{"formula": "cubic Co4ZrLu", "sg": "#216", "xc": "r2SCAN, at 300 K with vibrations", "V(300 K) from r2SCAN with phonon contributions [Å³/atom]": 13.72}
{"formula": "GaAsO4", "sg": "Cmmm", "xc": "r2SCAN, at 300 K with vibrations", "V(300 K) from r2SCAN with phonon contributions [Å³/atom]": 9.66, "measured": "GaAsO4 (P3121): volume = 13.61 Å³/atom (173 K, diffraction)"}
{"formula": "monoclinic WCaN2", "sg": "#11", "xc": "r2SCAN, at 300 K with vibrations", "V(300 K) from r2SCAN with phonon contributions [Å³/atom]": 11.65}